{"compound": "Co3NbC4", "space_group": "Pm-3m", "method": "HSE", "remark": "doubtful: the cell and its end members may not have kept one structure", "mixing enthalpy with respect to Fm-3m NbC and Fm-3m CoC [meV per atom]": 75.93}
{"compound": "Co2Fe3Mn6Ge", "space_group": "Cmmm", "method": "r²SCAN", "density of states within about 0.4 eV of the Fermi energy [states/eV per atom]": 0.674, "spin polarization P close to the Fermi level [%]": 62.33, "largest atomic spin magnetic moment [μB]": 2.933}
{"compound": "NbZrGe2Sb2", "space_group": "P4mm", "system": "neutral interstitial C (C_i), 24-atom cell, from the pure elements", "method": "LAK", "remark": "doubtful: it includes the strain energy of another functional's geometry", "formation enthalpy [eV]": 2.85}
{"compound": "Sr2SbBr (11-20)", "space_group": "R-3m", "system": "4.7 Å film", "method": "HSE12", "calculated direct band gap [eV]": 1.936}
{"compound": "LaB3O6", "space_group": "C2/c", "system": "In-for-B substitution (InB) (3-fold site), 1 in 12", "method": "LDA", "remark": "doubtful: it includes the strain energy of another functional's geometry", "substitutional energy [eV]": 4.56}
{"compound": "Mo2TiHfN4 (010)", "space_group": "C2/m", "system": "5.8 Å film", "method": "r2SCAN+rVV10", "electron work function [eV]": 3.08}
{"compound": "IrIn2", "system": "(110) film, about 9 Å thick, with Mg for the outermost In", "method": "r²SCAN", "remark": "doubtful", "density of states within about 0.2 eV of the Fermi energy [states/eV per atom]": 0.428}
{"compound": "TaTe3", "space_group": "P21/m", "system": "neutral Ta self-interstitial (Ta_i), 32-atom cell", "method": "HSE06+D3(BJ)", "calculated energy separation between the highest filled and lowest empty states [eV]": 0.000}
{"compound": "Sn5Te7", "space_group": "P-3m1", "system": "P-for-Te substitution (PTe) (site 1 of 4), 1 in 21", "method": "r2SCAN+rVV10", "cell parameter a [angstrom]": 4.251, "c lattice constant [angstrom]": 23.96, "avg. dopant–NN distance (6 neighbors) [angstrom]": 2.888, "change in average atomic volume [%]": -1.510}
{"compound": "Ca4PtAu", "space_group": "C2/c", "system": "(001) surface, 8.2 Å film", "method": "WC", "remark": "doubtful: it includes the strain energy of another functional's geometry", "surface formation energy [J m⁻²]": 0.90}
{"compound": "RuWO4 (010)", "space_group": "Cmmm", "system": "10.3 Å film", "method": "r²SCAN", "density of states within about 0.2 eV of the Fermi energy [states/eV per atom]": 0.401}
{"compound": "Al2PAs", "space_group": "I-42d", "method": "r²SCAN", "formation energy per atom [eV/atom]": -0.69}
{"compound": "FeCo4Ni3", "space_group": "R3m", "system": "(11-20) surface, 4.9 Å film", "method": "r²SCAN", "density of states within about 0.2 eV of the Fermi energy [states/eV per atom]": 0.894, "spin polarization P close to the Fermi level [%]": -58.70, "largest atomic spin magnetic moment [μB]": 3.263}
{"compound": "L12 Ni3Sn", "space_group": "Pm-3m", "system": "Zr substituting for Sn, 1 in 8", "method": "GGA-PBEsol", "substitutional energy [eV]": -0.93}
{"compound": "zircon-type VTmO4 (110)", "system": "5.0 Å film", "lab value": "bulk VTmO4 (I41/amd): band gap 3.7 eV (optical measurement)", "method": "r²SCAN", "calculated bandgap [eV]": 1.26}
{"compound": "GaPdNb", "space_group": "I4mm", "method": "r²SCAN", "volume [Å³ per atom]": 15.5}
{"compound": "KScSe2", "space_group": "R-3m", "system": "(11-20) surface, 7.9 Å film", "method": "r2SCAN+rVV10", "calculated bandgap [eV]": 2.13}
{"compound": "Ni5Co4 (100)", "space_group": "I4/mmm", "system": "14.7 Å film", "method": "r2SCAN+rVV10", "density of states within about 0.2 eV of the Fermi energy [states/eV per atom]": 0.942, "spin polarization P close to the Fermi level [%]": -71.33, "largest atomic spin magnetic moment [μB]": 2.119}
{"compound": "Sc4Rh2CuZn", "space_group": "R-3m", "system": "neutral Zn vacancy, 32-atom cell, from the pure elements", "method": "r2SCAN+D3(BJ)", "formation enthalpy [eV]": 1.07}
{"compound": "InZrSc2", "system": "(100) slab, about 13 Å thick ({110} on the underlying tetragonal axes)", "method": "r²SCAN", "electron work function [eV]": 3.53}
{"compound": "Sn2GeSi (010)", "space_group": "P21/m", "system": "4.3 Å film, hydrogen-capped", "method": "vdW-DF2", "ionization potential [eV]": 5.29}
{"compound": "tetragonal PdO", "space_group": "P42/mmc", "system": "N substituting for O, 1 in 16", "method": "GGA-PBEsol", "substitutional energy [eV]": 1.66}
{"compound": "Ir2Si (001)", "space_group": "Pnma", "system": "3.8 Å film", "method": "HSE", "remark": "doubtful", "calculated direct band gap [eV]": 0.544}
{"compound": "Hg5CdSeTe5", "space_group": "P1", "system": "I-for-Te substitution (ITe) (site 1 of 5), 1 in 10", "method": "GGA-PBEsol", "substitutional energy [eV]": -0.16}
{"compound": "BaMgIn3Ga", "space_group": "P3m1", "method": "MACE-MPA-0 (machine-learned potential)", "formation energy per atom [eV/atom]": -0.28}
{"compound": "OsBiSe", "space_group": "P21/c", "system": "(010) surface, 9.6 Å film", "method": "HSE", "calculated bandgap [eV]": 0.00}
{"compound": "SnCu3", "system": "(111) slab, about 9 Å thick", "method": "r²SCAN", "calculated bandgap [eV]": 0.00}
{"compound": "Zn3Cd2MgTe6", "space_group": "Pm", "system": "Ga-for-Zn substitution (GaZn) (site 3 of 3), 1 in 12", "method": "GGA-PBEsol", "remark": "doubtful", "net spin magnetic moment per cell [μB]": 0.218, "largest atomic spin magnetic moment [μB]": 0.049}
{"compound": "Al2GeS", "space_group": "I-42d", "method": "GGA-PBEsol", "C13 [GPa]": 50.44, "C33 [GPa]": 99.81, "C44 [GPa]": 42.05, "ν_VRH": 0.290, "longitudinal wave speed c_L in a polycrystal [km/s]": 6.029, "v_t (polycrystal) [km/s]": 3.277}
{"compound": "Ga2AuRhSr", "space_group": "P4/nmm", "method": "GGA-PBEsol", "C33 [GPa]": 110.0, "C44 [GPa]": 33.50, "ν_VRH": 0.345, "longitudinal wave speed c_L in a polycrystal [km/s]": 3.844, "v_t (polycrystal) [km/s]": 1.868, "Debye temperature Θ_D from the average sound velocity [K]": 231.2}
{"compound": "CdPb2STe2 (11-20)", "space_group": "P-3m1", "system": "8.7 Å film", "method": "r²SCAN", "ionization potential [eV]": 4.97}
{"compound": "Zn5Hg2S4Se3", "space_group": "Cm", "system": "neutral vacancy on the S sublattice (VS) (site 2 of 4), 42-atom cell, from the pure elements", "method": "r2SCAN+D4+SOC", "remark": "doubtful: it includes the strain energy of another functional's geometry", "formation enthalpy [eV]": 4.30}